First-principles data

With PET-OMat-S (machine-learned potential), we obtain for Cd3 S3 Te1 Zn1 (#156) (+3% biaxial strain in the (0001) plane) (remark: without LO-TO splitting) a highest zone-center phonon frequency of 296 cm-1.
With rev-vdW-DF2, we obtain for Pt1 Te1 (#166) (-2.4% uniaxial strain along [1-100]) (remark: without LO-TO splitting) a highest zone-center phonon frequency of 173 cm-1. Experimentally, Pt1 Te1 (R-3m) has a highest zone-centre phonon of 185.1 cm⁻¹ (film, Raman).